DFT results

| Compound | Symmetry | Case | Theory | Remark | Result | measured |
|---|---|---|---|---|---|---|
| Ca3SnSe4 (110) | P4/mmm, No. 123 | film 8.8 angstroms in thickness | r²SCAN | - | CBM depth below vacuum 2.99 eV | - |
| WTi2IrO8 | Cmm2 | F substituting for O (site 2 of 4), 6.25% F | PBEsol+DMFT | - | largest persistent d-electron local moment in the paramagnet 0.055 μ_B; max. d-shell μ_inst 1.212 μ_B | - |
| MoPt6Ni5 | - | (001)-oriented slab, thickness ≈ 11 Å, indexed as {110} in the underlying tetragonal cell, Co substituted for the outermost Ni | GGA-PBEsol | - | near-Fermi-level density of states (DOS, window half-width ≈ 0.2 eV) 1.222 states/eV per atom; spin polarization ratio near the Fermi energy -47.73 %; largest local spin magnetic moment μ_spin 1.901 μ_B | - |
| 2H-WTe2 | P63/mmc | Hf substituting for W, 1 in 8 | r2SCAN+rVV10 | - | a-axis lattice constant 3.578 Å; c lattice constant 14.11 Å; doped-site bond distance d_avg, averaged over the 6 nearest neighbours 2.822 Å; per-atom volume change ΔV/V0 1.457 % | - |
| RuPdGa2 | - | (110)-oriented slab, film thickness ~9 Å | r²SCAN | - | calculated band gap 0.00 eV | - |
| LaPtI | P-3m1 | - | LDA+SOC | - | mh* (harmonic average over directions) 0.664 m0 | - |
| CrRh (110) | P4/mmm, No. 123 | film 5.5 angstroms in thickness | r²SCAN | doubtful: the reference from which the result counts may be unsound | specific surface energy 1.88 J m⁻² | - |
| MnAu2Sn6 | Immm | (110) surface, 11.1 Å film | GGA-PBEsol | - | near-Fermi-level density of states (DOS, window half-width ≈ 0.2 eV) 0.498 states/eV per atom; spin polarization ratio near the Fermi energy -11.89 %; largest local spin magnetic moment μ_spin 3.052 μ_B | - |
| MnFe2Ge3 | Cmmm | - | GGA-PBEsol | - | near-Fermi-level density of states (DOS, window half-width ≈ 0.4 eV) 0.653 states/eV per atom; spin polarization ratio near the Fermi energy -44.27 %; largest local spin magnetic moment μ_spin 1.796 μ_B | - |
| HfSnS2Te2 | P3m1, No. 156 | neutral Sn vacancy defect (next to 6 S), 36-site supercell | rVV10 | - | average nearest-neighbor outward relaxation at the defect site -0.006 Å; largest host-atom relaxation distance 0.508 Å | - |
| MgIrZn (110) | I4mm, No. 107 | film 17.8 angstroms in thickness | r2SCAN+SOC | doubtful: it includes the strain energy of another functional's geometry | specific surface energy 1.58 J m⁻² | - |
| copper germanium sulfide | Cmc21, No. 36 | Si atom occupying a Ge lattice site, 1/6 substitution | HSE | - | calculated largest energy gap near the Fermi level 1.776 eV; calculated occupied-unoccupied gap 1.776 eV | undoped Cu2GeS3 (Cc): band gap 1.59 eV (exciton photoluminescence) |